Computed values

We ran LCBOP (force field) on diamond (carbon) (-1.5% biaxial strain in the (110) plane) and found that its volume is 5.5 Å³/atom. Experimentally, unstrained C (Fd-3m) has a volume of 5.67 Å³/atom (323 K, diffraction).
When NaSr2LiCl6 (R3, #146) is calculated with GGA-PBEsol, the mean electron mass is 0.41 m_e.
We ran SG4 on TiTaIr2 (Pm, #6) and found that its energy of formation is -0.69 eV/atom.
We ran r²SCAN on SrZnGa4 (P6/mmm, #191) and found that its volume is 20.6 Å³/atom.